We ran SevenNet-l3i5 (machine-learned potential) on Ta3Mn5Co3Zn [P3m1] and found that its volume is 12.8 Å³/atom.
When GdY3Cu2O8 [Amm2] is calculated with DFT (r2SCAN), the volume is 12.4 Å³/atom.
Experiment gives WO2 (P21/c) at ambient pressure a volume of 11.09 Å³/atom (diffraction). We ran PET-MAD-S 1.6 (machine-learned potential) on rutile-type WO2 (at 3 GPa) and found that its volume is 10.9 Å³/atom.
When Rh2CoPtAl4 [R-3m] (-1% biaxial strain in the (0001) plane) is calculated with hybrid DFT (HSE06) (remark: doubtful), the volume is 13.0 Å³/atom.
When In4Al2N5As [P3m1] is calculated with rev-vdW-DF2, the volume is 15.8 Å³/atom.
We ran rev-vdW-DF2 on Zn4SbP3Cl4 [Cm] and found that its volume is 23.5 Å³/atom.
When Ti3V3MoCo [R-3] is calculated with DFT (PBEsol), the volume is 14.0 Å³/atom.
When SrMoS4 [I41/amd] (+1.5% biaxial strain in the (001) plane) is calculated with hybrid DFT (HSE06), the volume is 30.0 Å³/atom.
We ran PET-OMat-S+D3(BJ) (machine-learned potential) on Mg2AlSbN4 [Pmn21] (+1.5% uniaxial strain along [001]) and found that its volume is 12.7 Å³/atom.
When MnCo3Pd [Imm2] (-2.4% biaxial strain in the (010) plane) is calculated with MACE-MPA-0 (machine-learned potential), the volume is 12.1 Å³/atom.
When AuSb3O6 [P2/m] (at 15 GPa) is calculated with PET-OMAD-S (machine-learned potential), the volume is 12.7 Å³/atom.
We ran MACE-MPA-0 (machine-learned potential) on CsPbSb [P63mc] and found that its volume is 44.7 Å³/atom.
We ran MACE-MPA-0+D3(BJ) (machine-learned potential) on Cd4SSe2Te [P-4m2] and found that its volume is 29.4 Å³/atom.
We ran DFT (PBEsol) on CSi7 [P-4m2] and found that its volume is 17.3 Å³/atom.
When NbSnS4 [Pmmn] is calculated with r2SCAN+D3(BJ), the volume is 21.6 Å³/atom.
We ran DFT (r2SCAN) on Os9O10 [P-1] and found that its volume is 11.5 Å³/atom.
When Ga2AlB2As5 [R3m] (R3m order with 10% unlike pairs) is calculated with DFT (PBEsol), the volume is 19.0 Å³/atom.
We ran AM05 on La2PdNiSb2 [P-6m2] and found that its volume is 23.8 Å³/atom.
We ran DFT (PBEsol) on TaW7 [Immm] and found that its volume is 15.9 Å³/atom.
We ran DFT (PBEsol) on BaAu2AlSn [P4/nmm] (at 1.5 GPa) and found that its volume is 23.4 Å³/atom.
We ran PET-MAD-S 1.6+D3(BJ) (machine-learned potential) on Rb2AgRhF6 [Fm-3m] and found that its volume is 16.2 Å³/atom.
We ran r2SCAN+D3(BJ) on C4H4Cl2 [P-1] (at 6 GPa) and found that its volume is 10.0 Å³/atom.
When Co4Cu5Ni [P2/m] (-0.8% uniaxial strain along [100]) is calculated with DFT (r2SCAN), the volume is 11.2 Å³/atom.
In the lab, C7H10O5 (P21) at ambient pressure shows a volume of 8.64 Å³/atom (293 K, diffraction). We ran HSE06+D3(BJ) on C7H10O5 [P21] (at 6 GPa) and found that its volume is 7.1 Å³/atom.
We ran DFT (PBEsol) on HfRu4Zn2Ge [P4/mmm] and found that its volume is 14.0 Å³/atom.
When BaAuZn2Ga [I4mm] is calculated with DFT (r2SCAN), the volume is 22.2 Å³/atom.
When ordered Ta0.5Nb0.5C [P-6m2] (at 5 GPa) is calculated with hybrid DFT (HSE06), the volume is 10.8 Å³/atom.
We ran DFT (PBEsol) on Ba6AlBiSb [P-6] and found that its volume is 41.2 Å³/atom.
We ran DFT (r2SCAN) on La2PdCuSb2O2 [P-4m2] and found that its volume is 20.4 Å³/atom.
When D019 Ti3Sn [P63/mmc] is calculated with PET-OMat-S (machine-learned potential), the volume is 18.0 Å³/atom.
When Co13Ir3 [P4/mmm] is calculated with DFT (r2SCAN), the volume is 11.9 Å³/atom.
Experimentally, unstrained Ba2BiSbO6 (R-3) has a volume of 15.66 Å³/atom (diffraction). When Ba2BiSbO6 [R-3] (-0.5% biaxial strain in the (0001) plane) is calculated with DFT (r2SCAN), the volume is 15.6 Å³/atom.